DFT results

crystal; symmetry; case; method; remark; highest zone-center phonon frequency [cm⁻¹]; experiment
CuAu-ordered copper indium disulfide; #115; (110) in-plane biaxial strain of +3%, no out-of-plane cell relaxation; DFT (PBEsol); without LO-TO splitting; 277; unstrained CuInS2 (I-42d): highest zone-centre phonon 328 cm⁻¹ (infrared spectroscopy)
Al2Zn4Cd; #12; -; DFT (PBEsol); without LO-TO splitting; 421; -
Ga3AlPBi3; Pmm2; on the lattice of Ga3AlPSb3; PET-OMAD-S (machine-learned potential); without LO-TO splitting; 402; -
Zn4As2IBr; #82; (100) in-plane biaxial strain of +1.6%, no out-of-plane cell relaxation; DFT (r2SCAN); without LO-TO splitting; 289; -